Ga1 In1 N5 Sc3 [#44] / HSE06 / computed band gap: 2.14 eV
Al3GaS4Se2 [Cm] / RS-DDH / computed band gap: 4.12 eV
B2 In1 N6 Sc2 Y1 [#8] / RS-DDH / computed band gap: 1.57 eV
Sr2Mg5Ga3 [Amm2] / HSE12s / computed band gap: 0.00 eV
HgZn3S2Se2 [Cmm2] / GW (G₀W₀@PBEsol) / computed band gap: 1.60 eV
H1 Rb1 Sn1 [#40] / HSE06 / computed band gap: 1.03 eV
Co2 Hf1 Si2 [#139], +1.2% shear, axes [100] and [001] / HISS / computed band gap: 0.00 eV
BaCaSr4In2O2 [I4/mmm] / optB88-vdW / computed band gap: 0.00 eV
Co1 Ge1 Ta1 [#129], +0.75% axial strain in the [001] direction / r2SCAN-L / computed band gap: 0.00 eV
Cd1 Ge1 O4 Zn1 [#26] / HSE06 (remark: doubtful: it relaxed to a cell whose proportions differ from the given one's by over 8%) / computed band gap: 2.05 eV
SnGeSi6 [Pm] / HSE06 / computed band gap: 0.44 eV
Sr2NiCuSb2 [P-6m2], +2.4% biaxial strain in the (0001) plane, other dimensions held / HISS+SOC / computed band gap: 0.00 eV
Cd1 Li1 Rb1 Te2 [#119], lattice fixed to that of RbLiMgTe2 / revM11 / computed band gap: 6.22 eV
Ag7 Sn1 [#225], +1.5% (111) biaxial strain / HSE12s / computed band gap: 0.00 eV
gamma-indium monoselenide, -1.6% axial strain in the [11-20] direction / HSE06+D3(BJ) / computed band gap: 1.27 eV [lab value: unstrained InSe (R3m): band gap 1.26 eV (300 K, Photoluminescence)]
Cd2 Mg1 Se6 Zn3 [#1] / MVS / computed band gap: 2.55 eV
L12 TiCo3 [Pm-3m], -1.5% biaxial strain in the (001) plane / r2SCAN (remark: doubtful) / computed band gap: 0.00 eV
As1 Bi3 Nb3 Ta1 [#25], +2.4% strain along [010], no Poisson relaxation / r2SCAN / computed band gap: 0.00 eV
As2 Mg4 Na1 P1 [#123] / optPBE-vdW / computed band gap: 0.88 eV
Br4 Cl2 Cs1 Li1 Te1 [#5] / HSE06 / computed band gap: 3.38 eV
O5 S1 W2 [#99] / PBEsol (remark: doubtful: it relaxed to a cell whose proportions differ from the given one's by over 8%) / computed band gap: 0.44 eV
Ag1 In1 Te4 Zn2 [#121] / HSE06 / computed band gap: 1.45 eV
Mg1 Rb1 Sb1 [#129] / HSE06 / computed band gap: 1.64 eV
L12 titanium trialuminide, +1.5% shear, axes [110] and [001] / PBEsol / computed band gap: 0.00 eV [lab value: unstrained TiAl3 (phase not stated): band gap 0 eV (metallic, no gap)]